Computed values

crystal; space group; system; theory; result; lab value
O2 Si1; I4_1/amd, No. 141; -; PBE; "density 3.763 g/cm³; mean distance to the nearest neighbour 1.773 Å; lattice constant a 3.525 Å; lattice constant c 8.534 Å; mean distance from the Si site to its 6 nearest neighbours 1.790 Å"; O2 Si1 (α-tridymite): density = 2.27 g/cm³ (298 K)
half-Heusler YNiBi; F-43m; -; PBE; "density 8.690 g/cm³; mean distance to the nearest neighbour 2.807 Å; lattice constant a 6.483 Å; mean distance from the Ni site to its 8 nearest neighbours 2.807 Å"; a = 6.408 Å (powder XRD)
cassiterite (SnO2); -; started as Pnnm; PBEsol; "density 6.851 g/cm³; mean distance to the nearest neighbour 2.066 Å; lattice constant a 4.769 Å; lattice constant c 3.212 Å; shortest distance from Sn to another atom 2.066 Å"; density = 6.95 g/cm³ (298 K), a = 4.74, c = 3.187 Å (powder, room-temperature XRD)
Mo3 Si8 Zr1; C222, No. 21; -; PBEsol; "density 5.976 g/cm³; mean distance to the nearest neighbour 2.543 Å; lattice constant a 4.682 Å; lattice constant b 8.673 Å; lattice constant c 8.262 Å; mean distance from the Mo site to its first shell of neighbours 2.778 Å"; -